[DFT-PBEsol] AlB3N3Sb in Pm, #6: average volume per atom = 11.2 Å3/atom
[DFT-PBEsol] Al4As4BP in Imm2, #44: average volume per atom = 20.4 Å3/atom
[DFT-PBEsol] ordered Mg0.25Cd0.75O in Cmmm, #65, Immm site ordering: average volume per atom = 12.1 Å3/atom
[DFT-r2SCAN] AsLi3SSe3 in Amm2, #38, 42% unlike-species pairs, Cm ordering: average volume per atom = 23.3 Å3/atom
[DFT-r2SCAN] Ba3Sn5 in Cmcm, #63, +1% (001) biaxial strain: average volume per atom = 36.1 Å3/atom [experimental value: unstrained Ba3Sn5 (Cmcm): volume = 34.51 Å³/atom (diffraction)]
[DFT-PBEsol] Y3MnAl3SiGe in P-6, spins alternating (10-10) planes: average volume per atom = 18.9 Å3/atom
[PET-OMat-S (machine-learned potential)] BaBiCuSeTe2 in Cmc21, #36: average volume per atom = 31.3 Å3/atom
[r²SCAN+D3(BJ)] O2SSeTe2 in Pm, #6: average volume per atom = 19.6 Å3/atom